Simulation summary

[r2SCAN] Ce3Ni6Si2 [Im-3m]: net magnetization = 0.27 μB/atom
[a search for hops corrected in HSE06 (with a learned potential, which alone relaxed some or all structures)] O₄SrTb₂ [Pnma], ion: Cu, by: interstitial, directions: 1: Em (Cu_i, lowest-barrier path, HSE06) = 0.827 eV
[DD-RSH-CAM with spin-orbit coupling] FP₅Sr₈ [P1]: calculated DD-RSH-CAM Eg(min. direct) − Eg(fundamental) = 0.00 eV
[r2SCAN] HfN₄Sc₅(100) [C2/m]: surface energy γ = 1.21 J m⁻²
[r²SCAN+rVV10] OPrSbZn(101) [P4/nmm]: surface energy γ = 0.93 J m⁻²
[r2SCAN] MgS₃Zn₂ [Cc]: crystal density = 3.38 g/cm3, energy relative to competing phases = 19 meV atom⁻¹, E_coh per atom = 3.43 eV atom⁻¹
[r2SCAN] rhodium monohydride [Fm3̄m]: ΔHf = 0.05 eV atom⁻¹
[LDA] NTi₂Zn MAX phase: net magnetization = 0.00 μB/atom
[r²SCAN+rVV10] alpha-arsenic(III) telluride [C2/m]: crystal density = 6.04 g/cm3, energy relative to competing phases = -7 meV atom⁻¹, E_coh per atom = 2.73 eV atom⁻¹; vs experiment: density 6.25 g/cm³ (monoclinic), cohesive energy 2.64 eV per atom (heats of formation)
[revTPSS] Ta₃W₅ [Im3̄m]: crystal density = 18.63 g/cm3, density of states at the Fermi energy = 0.44 per eV per atom
[r2SCAN] manganese(II) selenite [Pnma]: crystal density = 4.91 g/cm3, energy relative to competing phases = 112 meV atom⁻¹, E_coh per atom = 4.19 eV atom⁻¹
[r2SCAN] C₁₆PtTa₈Ti₇(302̄) [P1̄]: work function φ = 3.91 eV
[r2SCAN] C₄N₃Zr₈ [C2/m], neutral point defect v_N, nitrogen chemical potential at its upper limit: defect formation energy = 3.63 eV
[r2SCAN] O₂₀Sn₉Ti [C2/m]: G = 100 GPa, elastic modulus = 259 GPa
[HSE06] Bi3VO7 [P-1]: calculated minimum direct band gap = 3.84 eV
[r2SCAN] CaCu5-type Ni₅Yb: volume = 13.1 Å³ per atom; vs experiment: volume 13.41 Å³/atom (diffraction)
[HSE06] Au₃I₈Rb₃ [C2/c]: calculated band gap = 1.29 eV
[HSE06] double perovskite Ca₂O₆ScTa: calculated band gap = 5.46 eV
[r2SCAN] Mn6Ga29 [P-1], (01-1) surface: r²SCAN adsorption energy E_ads of molecularly adsorbed H₂O = -0.46 eV
[r2SCAN] CaCuGe₃ [P2/m]: volume = 19.2 Å³ per atom
[r²SCANh] Sr3Zr4Sn(AsO4)8 [C2], no spin: ΔHf = -2.27 eV atom⁻¹
[r2SCAN] Ga₂Ho₃Ni₆(110) [Im3̄m], without spin polarization: surface energy γ = 1.51 J m⁻²
[r²SCAN+U] Cu₂MoO₄ [Fddd]: crystal density = 4.19 g/cm3, energy relative to competing phases = 76 meV atom⁻¹
[HSE06] zinc aluminum selenide [I4̄]: calculated band gap = 3.27 eV; vs experiment: band gap 3.5 eV (single crystal, 298 K)
[PET-OMat, by classical dynamics] Ga₂NiZr₆ [P6̄2m], element: Zr, temperature: 1200, vacancies: 2 (remark: an upper limit): log10 of the Zr tracer diffusion coefficient (or its upper bound) at 1200 K with 2% Zr vacancies, from MD with a universal interatomic potential = -8.13 cm²/s
[PBEsol] Ge₅Ti₆(101) [Ibam]: surface energy γ = 1.87 J m⁻²
[r2SCAN] GdInPt₄(211) [F4̄3m]: surface energy γ = 1.42 J m⁻²
[r2SCAN] chalcopyrite copper aluminum telluride: volume = 27.4 Å³ per atom
[r²SCAN+rVV10] Mg3CdSe4 [C2/m]: calculated band gap = 1.57 eV
[r2SCAN] ThAuAl2 [Cmcm], (132) surface: surface energy γ = 1.15 J m⁻²
[r2SCAN] ScHf36Si17C18 [P-6m2]: ΔHf = -0.83 eV atom⁻¹
[r²SCAN+rVV10] N₅Sc₄Ti [R3̄m]: ΔHf = -2.21 eV atom⁻¹